DFT results

MoSn₁₆Ge₈Si₇ (P4̄, #81) / r2SCAN / max. atomic moment 1.77 μB / volume magnetization μ0M 0.00 T / energy change from FM to the most stable non-FM ordering -19 meV per magnetic atom
SrLa₇Cr₄Ru₄O₂₄ (P1, #1), transition: Curie / r2SCAN fit to orders, Monte Carlo / Curie temperature from exchange parameters fitted to energies of magnetic configurations 245 K
Ba2LuSi2O6F3 (P4/mmm) / PBEsol ΔSCF, scaled to measurement / est. first 4f-to-5d transition energy of Ce(III) in absorption 3.36 eV
Ta2NbC2S (P63/mmc) / r2SCAN / ΔEf -0.7 eV/atom